Calculated properties

We ran HSEsol on TaVMoRu [P4mm] and found that its lowest optical phonon at the zone centre (negative if imaginary) is 138.4 cm⁻¹.
We ran DFT-PBEsol on NiAs-type PtSn [P63/mmc] and found that its lowest optical phonon at the zone centre (negative if imaginary) is 76.67 cm⁻¹.
We ran DFT-PBEsol on the Pt-Ag-Cu compound PtAg2Cu [Cmmm, no. 65] and found that its lowest optical phonon at the zone centre (negative if imaginary) is 57.06 cm⁻¹, its electron-phonon coupling constant λ is 0.135 and its electrons' mean free path at 300 K is 31.14 nm.
We ran DFT-PBEsol on Na2LiBN2 [I4/mmm, no. 139] and found that its lowest optical phonon at the zone centre (negative if imaginary) is -176.5 cm⁻¹, its mean electronic relative permittivity is 3.503 and its long-wavelength refractive index (mean over directions) is 1.871.
We ran GFN1-xTB (tight binding) on Ag7Cu [Fm-3m] and found that its lowest optical phonon at the zone centre (negative if imaginary) is 51.65 cm⁻¹.
We ran PET-OMAD-S (machine-learned potential) on the sodium magnesium zinc arsenide Na2MgZnAs2 [P-4m2, no. 115] and found that its lowest optical phonon at the zone centre (negative if imaginary) is 97.99 cm⁻¹, its mean lattice thermal conductivity at 300 K is 2.001 W/(m K), its lattice thermal conductivity across the c axis at 300 K is 2.310 W/(m K), its lattice thermal conductivity along the c axis at 300 K is 1.381 W/(m K) and its mean lattice thermal conductivity at 300 K with a single isotope of each element is 2.010 W/(m K).
We ran DFT-HSE06 on Ni4N [Pm-3m] (+2.4% biaxial strain in the (001) plane, other dimensions held) and found that its lowest optical phonon at the zone centre (negative if imaginary) is 129.1 cm⁻¹.
We ran rev-vdW-DF2 on h-BN [P63/mmc] (-0.5% uniaxial strain along [11-20]) and found that its lowest optical phonon at the zone centre (negative if imaginary) is 45.70 cm⁻¹, its mean lattice thermal conductivity at 300 K is 198.8 W/(m K), its lattice thermal conductivity across the c axis at 300 K is 295.5 W/(m K), its lattice thermal conductivity along the c axis at 300 K is 5.510 W/(m K) and its mean lattice thermal conductivity at 300 K with a single isotope of each element is 245.1 W/(m K). Experimentally, unstrained BN (P63/mmc) has a thermal conductivity of 4.8 W/(m K) (along c, 295 K, time-domain thermoreflectance). Experimentally, unstrained BN (hexagonal, P63/mmc) has a thermal conductivity of 25.12 W/(m K) (293 K) and a thermal conductivity of 400 W/(m K) (in the basal plane, 298 K, bulk, approximate).
When K3SeO4H [P-43m, no. 215] is calculated with DFT-PBEsol, the lowest optical phonon at the zone centre (negative if imaginary) is 70.48 cm⁻¹, the mean electronic relative permittivity is 2.594, the long-wavelength refractive index (mean over directions) is 1.611 and the birefringence (extraordinary less ordinary index) is 0.000.
We ran DFT-r2SCAN on the francium rhodium fluoride Fr2RhF5 [P4/mmm, no. 123] and found that its lowest optical phonon at the zone centre (negative if imaginary) is 41.46 cm⁻¹.
We ran DFT-PBEsol on C54 TiGe2 (biaxially strained by +2% in the (100) plane, cell otherwise fixed) and found that its lowest optical phonon at the zone centre (negative if imaginary) is 90.17 cm⁻¹.
We ran DFT-r2SCAN on the Au-Li-Ag compound Au6LiAg [Cmmm, no. 65] (+1.5% strain along the [010] axis, no transverse cell relaxation) and found that its lowest optical phonon at the zone centre (negative if imaginary) is 47.71 cm⁻¹.
We ran PET-OMat-S (machine-learned potential) on the V-Cu compound VCu7 [Fm-3m, no. 225] and found that its lowest optical phonon at the zone centre (negative if imaginary) is 92.78 cm⁻¹.
When K2NiCl4 [P4/mmm] is calculated with DFT (LDA), the lowest optical phonon at the zone centre (negative if imaginary) is 98.20 cm⁻¹.
We ran HISS on Na2MnSnI6 [R3] and found that its lowest optical phonon at the zone centre (negative if imaginary) is 37.46 cm⁻¹.
We ran HSEsol on the Ag-Ir-Cu compound AgIr2Cu [P4/mmm, no. 123] and found that its lowest optical phonon at the zone centre (negative if imaginary) is 65.77 cm⁻¹.
We ran DFT-r2SCAN on the Sr-La-Pt-Zn compound SrLaPt2Zn2 [P-3m1, no. 164] and found that its lowest optical phonon at the zone centre (negative if imaginary) is 54.80 cm⁻¹.
When the gallium aluminum oxide GaAlO2 [R-3m, no. 166] (uniaxially strained by -1.2% along [1-100]) is calculated with DFT-PBEsol, the lowest optical phonon at the zone centre (negative if imaginary) is 108.7 cm⁻¹.
We ran DFT-PBEsol on SnTi3C2Ge2 [Pmm2] and found that its lowest optical phonon at the zone centre (negative if imaginary) is -61.45 cm⁻¹.
We ran SevenNet-0 (machine-learned potential) on the Pt-Au compound Pt5Au [P4/mmm, no. 123] (under biaxial strain of -2.4% in the (001) plane) and found that its lowest optical phonon at the zone centre (negative if imaginary) is 34.04 cm⁻¹.
We ran SevenNet-l3i5 (machine-learned potential) on ScTiAu2 [Pmma] and found that its lowest optical phonon at the zone centre (negative if imaginary) is 42.56 cm⁻¹.
When Mo2SSe2Te [R3m, no. 160] (under biaxial strain of +2.4% in the (0001) plane) is calculated with MACE-MPA-0+D3(BJ) (machine-learned potential), the lowest optical phonon at the zone centre (negative if imaginary) is 25.94 cm⁻¹.
We ran DFT-r2SCAN on Al3NP2 [P-4m2] (+3% uniaxial strain along [001]) and found that its lowest optical phonon at the zone centre (negative if imaginary) is 101.3 cm⁻¹, its mean lattice thermal conductivity at 300 K is 33.11 W/(m K), its lattice thermal conductivity across the c axis at 300 K is 37.90 W/(m K), its lattice thermal conductivity along the c axis at 300 K is 23.54 W/(m K) and its mean lattice thermal conductivity at 300 K with a single isotope of each element is 33.12 W/(m K).
When the scandium aluminum nitride Sc5Al2N7 [R-3m, no. 166] is calculated with PET-OMAD-S (machine-learned potential), the lowest optical phonon at the zone centre (negative if imaginary) is 90.69 cm⁻¹, the mean lattice thermal conductivity at 300 K is 18.00 W/(m K), the lattice thermal conductivity across the c axis at 300 K is 18.60 W/(m K), the lattice thermal conductivity along the c axis at 300 K is 16.79 W/(m K) and the mean lattice thermal conductivity at 300 K with a single isotope of each element is 18.00 W/(m K).
We ran MACE-MPA-0 (machine-learned potential) on the Sc-Hf-Al-Rh compound Sc3Hf2AlRh6 [Immm, no. 71] (under biaxial strain of -2.4% in the (010) plane) and found that its lowest optical phonon at the zone centre (negative if imaginary) is 76.27 cm⁻¹.
We ran DFT-PBEsol on the cesium rubidium thallium chloride Cs2RbTlCl4 [I4/mmm, no. 139] (uniaxially strained by +1% along [001]) and found that its lowest optical phonon at the zone centre (negative if imaginary) is -50.99 cm⁻¹.
When Sr2PdCu [R3m] (-2% biaxial strain in the (11-20) plane) is calculated with CHGNet 0.3.0 (machine-learned potential), the lowest optical phonon at the zone centre (negative if imaginary) is 48.93 cm⁻¹.
When ZnCdI4 [P2221] is calculated with PET-MAD-S 1.6 (machine-learned potential), the lowest optical phonon at the zone centre (negative if imaginary) is 25.66 cm⁻¹.
When the indium aluminum gallium selenide In2AlGaSe6 [P1, no. 1] (at 2 GPa) is calculated with DFT-r2SCAN, the lowest optical phonon at the zone centre (negative if imaginary) is 47.31 cm⁻¹, the mean electronic relative permittivity is 6.753 and the long-wavelength refractive index (mean over directions) is 2.599.
We ran PET-OMat-S (machine-learned potential) on L21 InPd2Ti and found that its lowest optical phonon at the zone centre (negative if imaginary) is 78.08 cm⁻¹.
We ran rVV10 on NOIF4 [I4cm, no. 108] (at 3 GPa) and found that its lowest optical phonon at the zone centre (negative if imaginary) is 70.90 cm⁻¹.
We ran MACE-MPA-0+D3(BJ) (machine-learned potential) on Sn2O3 [C2/m] (+2% biaxial strain in the (001) plane) and found that its lowest optical phonon at the zone centre (negative if imaginary) is 61.50 cm⁻¹.